First-principles data

HSE06 run on C₂Sc (#12) finished: formation energy per atom = -0.4 eV atom⁻¹
r2SCANh run on La2MoO6 (I-42m) finished: calculated Eg^dir = 4.840 eV, median photon energy of the optical transitions = 9.138 eV [measured: band gap 3.65 eV (powder, absorption edge from reflection spectrum)]
SG4 run on Y3Pt (Cmcm), at 6 GPa finished: volume per atom = 24 Å3/atom
r²SCAN run on Ca₂CuF₈ (#12) finished: maximum local spin moment = 0.587 μB
r²SCAN run on SSeSnZn (#10) finished: mass per unit volume = 5.676 g/cm^3, average nearest-neighbor distance = 2.705 Å, lattice constant a = 6.812 Å, length of lattice vector b = 3.921 Å, c-axis lattice parameter = 6.854 Å, conventional-cell β = 109.4 °
HSE06 run on β-Ge₃N₄, +1% (112̄0) biaxial strain finished: calculated band gap = 3.7 eV
r²SCAN run on Cr₃Sb₂V₃ (#155), at 5 GPa finished: mean density of states in a window of roughly ±0.2 eV centred on EF = 0.746 states/eV per atom
PBEsol run on CsI₃Pb (#63), -0.8% (001) biaxial strain finished: volume per atom = 44 Å3/atom [measured: unstrained CsI3Pb (Pnma): volume 44.51 Å³/atom (295 K, diffraction)]
HLE16 run on SrMnIn3 (Pm-3m), +2% uniaxial strain along [001], other dimensions held finished: maximum local spin moment = 3.748 μB
HSEsol run on Lu₂S₃ (#62), uniaxial [001] strain of -2% finished: calculated Eg^dir = 1.377 eV
PBEsol run on CaCsP (#129) finished: calculated band gap = 1.6 eV
MACE-MPA-0 (machine-learned potential) run on BNi₆Ti₂ (#225) finished: volume per atom = 11 Å3/atom
CHGNet 0.3.0 (machine-learned potential) run on delafossite CuO₂Sc (#166), +1.5% (0001) biaxial strain finished: E(ε) − E(0) = 3.308 meV atom⁻¹, mean biaxial stress (tension positive) = 2.660 GPa
PBEsol run on AsFeNi (#189), ↑↑↓ finished: average nearest-neighbor distance = 2.313 Å
r²SCAN run on Nb₂Ni (#69), lattice fixed to that of Nb₂Pd finished: mean density of states in a window of roughly ±0.2 eV centred on EF = 0.917 states/eV per atom, average band velocity magnitude at EF = 4.174 10⁵ m/s
r²SCAN run on AlAs₂In₄N₃ (#8), uniaxial [010] strain of -2% finished: volume per atom = 18 Å3/atom
optB88-vdW run on HfPtS₆Sn (#163) finished: calculated band gap = 1.3 eV
r²SCAN run on Ge₁₁Sn (#21), -0.5% (010) biaxial strain finished: longest Ge bond length in the first coordination shell = 2.594 Å, out-of-plane strain ε⊥ for the (010) orientation = 0.333 %
MACE-MPA-0 (machine-learned potential) run on Pt2Ni3Sn4 (P3m1) finished: volume per atom = 18 Å3/atom
PET-OMat-S (machine-learned potential) run on CoNi₃Si₄Y₂ (#115), +1% (100) biaxial strain finished: E(ε) − E(0) = 2.112 meV atom⁻¹, mean biaxial stress (tension positive) = 2.266 GPa
SCAN run on C₂NbTa (#187), at 5 GPa finished: volume per atom = 11 Å3/atom
PBEsol run on LuAlH4F2 (I4/mmm) finished: volume per atom = 14 Å3/atom
SevenNet-l3i5 (machine-learned potential) run on AlN₂V₃ (#194) (remark: without LO-TO splitting) finished: ω_max(Γ) = 594 1/cm
r2SCAN+SOC run on N₂SiTi₄Zr (#187) finished: volume per atom = 14 Å3/atom